Simulation summary

Measurements on DyVO4 (I41/a) find a highest zone-centre phonon of 825 cm⁻¹ (Raman). We ran DFT (r2SCAN) on scheelite-type DyVO4 (remark: without LO-TO splitting) and found that its top optical phonon is 850 cm⁻¹.

Measurements on Cu2O(SeO3) (cubic P2_13, P213) find a highest zone-centre phonon of 831 cm⁻¹ (single crystal, 20 K, IR reflectance). When monoclinic Cu2O(SeO3) (space group P2_1/c, No. 14) is calculated with DFT (r2SCAN) (remark: without LO-TO splitting), the top optical phonon is 802 cm⁻¹.

We ran r2SCAN+U on tetragonal Cs2V5O13 (space group I4mm, No. 107) (remark: without LO-TO splitting) and found that its top optical phonon is 1036 cm⁻¹.

We ran r2SCAN+U on orthorhombic BaLa3Cr3TiO12 (space group Pmmm, No. 47) (remark: has imaginary modes; without LO-TO splitting) and found that its top optical phonon is 773 cm⁻¹.

We ran r2SCAN+rVV10 on Cu2CdGeTe3S (space group Cm) (remark: without LO-TO splitting) and found that its top optical phonon is 318 cm⁻¹.

As measured, Bi2Fe4O9 (Pbam) has a highest zone-centre phonon of 812 cm⁻¹ (FTIR powder absorption). We ran PBEsol+U on orthorhombic Bi2Fe4O9 (space group Pbam, No. 55) (remark: without LO-TO splitting) and found that its top optical phonon is 811 cm⁻¹.

When cubic Ca3P2 (space group Ia-3, No. 206) is calculated with r2SCAN+rVV10 (remark: without LO-TO splitting), the top optical phonon is 303 cm⁻¹.

We ran DFT (r2SCAN) on Ca3Ga2N4 (space group C2/c) (remark: without LO-TO splitting) and found that its top optical phonon is 682 cm⁻¹.

We ran r2SCAN+rVV10 on triclinic Mg(AsF6)2 (space group P-1, No. 2) (remark: without LO-TO splitting) and found that its top optical phonon is 775 cm⁻¹.

We ran DFT (r2SCAN) on monoclinic Eu6Mg7H26 (space group C2/m, No. 12) (remark: has imaginary modes; without LO-TO splitting) and found that its top optical phonon is 1574 cm⁻¹.

When orthorhombic Cs2AgTaS4 (space group Fddd, No. 70) is calculated with r2SCAN+rVV10 (remark: without LO-TO splitting), the top optical phonon is 428 cm⁻¹.

We ran r2SCAN+rVV10 on VTe2 (space group C2/m) (remark: has imaginary modes; without LO-TO splitting) and found that its top optical phonon is 275 cm⁻¹.

We ran r2SCAN+rVV10 on tetragonal Ba2Sr2Bi2Se (space group I4/mmm, No. 139) (remark: without LO-TO splitting) and found that its top optical phonon is 261 cm⁻¹.

We ran r2SCAN+rVV10 on monoclinic C4H4BrCsN2O3 (space group P2_1/c, No. 14) (remark: without LO-TO splitting) and found that its top optical phonon is 3293 cm⁻¹.

When K3B6O10Br (space group R3m) is calculated with DFT (r2SCAN) (remark: without LO-TO splitting), the top optical phonon is 1430 cm⁻¹.

When orthorhombic YAgSeS (space group Cmm2, No. 35) is calculated with DFT (r2SCAN) (remark: without LO-TO splitting), the top optical phonon is 296 cm⁻¹.

Measurements on Ba2NiWO6 (Fm-3m) find a highest zone-centre phonon of 816 cm⁻¹ (powder, Raman). When Ba2NiWO6 (space group Fm-3m) is calculated with PBEsol+U (remark: without LO-TO splitting), the top optical phonon is 816 cm⁻¹.

When CoCrSe2 (space group Pmm2) is calculated with r2SCAN+rVV10 (remark: without LO-TO splitting), the top optical phonon is 288 cm⁻¹.

When monoclinic CsBiO2 (space group C2/c, No. 15) is calculated with DFT (r2SCAN) (remark: without LO-TO splitting), the top optical phonon is 567 cm⁻¹.

We ran r2SCAN+rVV10 on CsErS2 (space group P63/mmc) (remark: without LO-TO splitting) and found that its top optical phonon is 294 cm⁻¹.

When Y2Ag2Te3S (space group Cm) is calculated with r2SCAN+rVV10 (remark: without LO-TO splitting), the top optical phonon is 268 cm⁻¹.

When hexagonal LaRh3Ga2 (space group P6/mmm, No. 191) is calculated with DFT (r2SCAN) (remark: has imaginary modes; without LO-TO splitting), the top optical phonon is 281 cm⁻¹.

When monoclinic BaAgZnF6 (space group C2, No. 5) is calculated with DFT (r2SCAN) (remark: without LO-TO splitting), the top optical phonon is 432 cm⁻¹.

We ran r2SCAN+U on clinopyroxene CaMnSi2O6 (remark: without LO-TO splitting) and found that its top optical phonon is 1056 cm⁻¹.

When orthorhombic LuAlO3 (space group Imma, No. 74) is calculated with DFT (r2SCAN) (remark: without LO-TO splitting), the top optical phonon is 776 cm⁻¹.

We ran DFT (r2SCAN) on monoclinic Lu2O2(O2) (space group C2/m, No. 12) (remark: without LO-TO splitting) and found that its top optical phonon is 914 cm⁻¹.

When BaCaAs2O7 (space group P-1) is calculated with DFT (r2SCAN) (remark: without LO-TO splitting), the top optical phonon is 892 cm⁻¹.

When Sr5Ta4O15 (space group P-3c1) is calculated with DFT (r2SCAN) (remark: without LO-TO splitting), the top optical phonon is 876 cm⁻¹.

When monoclinic La2Ni2O5 (space group C2/c, No. 15) is calculated with r2SCAN+U (remark: without LO-TO splitting), the top optical phonon is 673 cm⁻¹.

When SrRu3O9 (space group P21/m) is calculated with DFT (r2SCAN) (remark: without LO-TO splitting), the top optical phonon is 722 cm⁻¹.

We ran DFT (r2SCAN) on triclinic Ba2CuTeO6 (space group P-1, No. 2) (remark: without LO-TO splitting) and found that its top optical phonon is 696 cm⁻¹.

We ran r2SCAN+U on cubic WO2 (space group Fm-3m, No. 225) (remark: without LO-TO splitting) and found that its top optical phonon is 625 cm⁻¹.